Calculated properties

1. CdZnSeTe in R3m: PET-OMAD-S (machine-learned potential) average volume per atom 28.0 Å^3/atom
2. orthorhombic ordered Sn0.5Ge0.5S0.5Se0.5 in Pmc21, #26, (110) facet, 8.8 Å thick: GGA-PBEsol average nearest-neighbor distance ⟨d_NN⟩ 2.486 Å, height difference between the highest and lowest nuclei in the film 7.209 Å, shortest interatomic distance 2.297 Å
3. TaTe2, 2D form: GGA-PBEsol work function φ 4.92 eV
4. orthorhombic Al2PtTa in Pmc21, #26, (010) facet, 5.7 Å thick: GGA-PBEsol electronic DOS in a window of about ±0.2 eV centered on the Fermi energy 1.077 states/eV per atom
5. cubic C3GeTi4 in P-43m, #215, Ge-site Sb (Sb(Ge)), on 1 of 4 sublattice sites: GGA-PBE a 5.003 Å, mean dopant–neighbour distance over the 4 closest atoms 2.580 Å, relative change in volume per atom 1.575 %
6. monoclinic Cd2Mg5O7 in C2/m, #12, neutral O monovacancy (V(O)) (site 4 of 4), 42-atom cell, chemical potentials of the pure elements: MACE-MPA-0 (machine-learned potential) defect formation enthalpy ΔH_f 4.60 eV
7. cubic CaF2 in Fm-3m, #225, F-site S (S(F)), on 1 of 32 sublattice sites: r²SCAN+rVV10 calculated largest E_g near the Fermi energy 5.168 eV, calculated HOMO-LUMO gap 0.000 eV; vs experimental value: undoped CaF2 (fluorite, Fm-3m): band gap = 12.11 eV (298 K)
8. A15 AlNb3 in Pm-3n, #223: GGA-PBEsol a 5.139 Å; vs experimental value: a = 5.187 Å (A15, pressed powder fired in helium)
9. L12 MnNi3, neutral C interstitial defect (C(i)), 32-atom host supercell: GGA-PBE displacement d_max of the most displaced host atom 0.077 Å
10. MgO in Fm-3m: PBE0 calculated largest E_g near the Fermi energy 7.594 eV, calculated HOMO-LUMO gap 7.594 eV; vs experimental value: band gap = 7.8 eV (direct)
11. trigonal Al5GaN6 in P3m1, #156, neutral N monovacancy (V(N)) (site 1 of 6), 48-atom host supercell: rSCAN (remark: doubtful: the moment doesn't fit the electron count, so bands are partly filled on this k-mesh) total spin magnetic moment of the cell 0.625 Bohr magnetons, largest atomic spin magnetic moment 0.029 Bohr magnetons
12. rhombohedral ordered AlSe0.5S0.5 in R3m, #160, 2D form, 1L: HSE06@PBE calculated bandgap 2.86 eV
13. rhombohedral GaPtSrZn in R3m, #160, (11-20) facet, 10.9 Å thick: revPBE (remark: doubtful: it includes the strain energy of another functional's geometry) surface energy γ 0.69 J m-2
14. GaAlO3 in R3, neutral Ga vacancy (6-fold site), 40-atom cell: r²SCAN total spin magnetic moment of the cell 3 Bohr magnetons, largest atomic spin magnetic moment 0.282 Bohr magnetons
15. KMgBi in P4/nmm, neutral Mg vacancy, 24-atom cell: GGA-PBE (remark: doubtful) total spin magnetic moment of the cell 0.221 Bohr magnetons, largest atomic spin magnetic moment 0.026 Bohr magnetons
16. tetragonal LaNiSi in I41md, #109, (110) facet, 5.8 Å thick: GGA-PBEsol electronic DOS in a window of about ±0.2 eV centered on the Fermi energy 0.803 states/eV per atom
17. AuGaPAs in R3m, (11-20) surface, 3.9 Å film: GGA-PBE surface energy γ 0.44 J m-2
18. CaCl2 in R-3m, Se substituting for Cl, 1 in 32: r²SCAN+D3(BJ) (remark: doubtful: the run may have ended in a false, metastable or unconverged electronic or spin state) calculated largest E_g near the Fermi energy 4.525 eV, calculated HOMO-LUMO gap 0.000 eV; vs experimental value: undoped CaCl2 (Pnnm): band gap = 10.5 eV (single crystal, XPS and quantum yield)
19. trigonal ordered CsMg0.5Cd0.5Br3 in P-3m1, #164: GGA-PBEsol average electronic part of the relative permittivity 3.390, zero-frequency electronic refractive index (directional average) 1.841, n_e − n_o 0.031
20. hexagonal CInTi2 in P63/mmc, #194: GGA-PBEsol a 3.108 Å, c-axis length 14.03 Å; vs experimental value: a = 3.13, c = 14.06 Å (MAX phase)
21. CuPt-ordered In0.5Ga0.5Sb, (11-20) facet, 9.1 Å thick: GGA-PBE surface energy γ 0.36 J m-2
22. Sn3Ge4C3 in Cm: GGA-PBE (remark: doubtful) electronic DOS in a window of about ±0.4 eV centered on the Fermi energy 0.093 states/eV per atom
23. zinc-blende CdTe in F-43m, (110) surface, 4.7 Å film: PET-OMAD-S+D3(BJ) (machine-learned potential) surface energy γ 0.43 J m-2
24. monoclinic GeN4SiSn in P21/m, #11, neutral Ge antisite on the Sn site (Ge(Sn)), 28-atom host supercell: GGA-PBE average outward breathing displacement of the defect's nearest neighbours -0.134 Å, displacement d_max of the most displaced host atom 0.162 Å
25. rhombohedral ordered Sn0.5Ge0.25Si0.25 in R3m, #160, (11-20) facet, slab thickness 8.7 Å, H-passivated: GGA-PBEsol VBM depth below vacuum 4.55 eV
26. orthorhombic MgN2Si in Pna21, #33, (100) facet, 10.6 Å thick: PBE0@PBE calculated lowest direct bandgap 4.262 eV; vs experimental value: MgN2Si (Pna21): smallest direct gap = 6.35 eV (film, optical transmittance)
27. trigonal Be2NbSi2Y in P-3m1, #164, neutral Si antisite on the Nb site (Si(Nb)), +2% biaxial strain in the (0001) plane of the ordered structure, 24-atom supercell, referenced to the pure elements: r²SCAN (remark: doubtful: it includes the strain energy of another functional's geometry) defect formation enthalpy ΔH_f 3.77 eV
28. GaAlN2 in P3m1, (11-20) surface, 7.9 Å film: GGA-PBEsol average nearest-neighbor distance ⟨d_NN⟩ 1.861 Å, height difference between the highest and lowest nuclei in the film 6.399 Å, shortest interatomic distance 1.797 Å
29. monoclinic Hf2N2O in C2/c, #15: GGA-PBEsol calculated bandgap 2.04 eV
30. orthorhombic ORb in Immm, #71, (010) facet, 11.9 Å thick: GGA-PBEsol calculated lowest direct bandgap 1.183 eV
31. AlGa3N2P2 in P3m1: GGA-PBEsol heat of formation -0.31 eV/atom
32. orthorhombic LaMnSi2 in Cmcm, #63, (001) facet, 6.0 Å thick: GGA-PBE surface energy γ 1.32 J m-2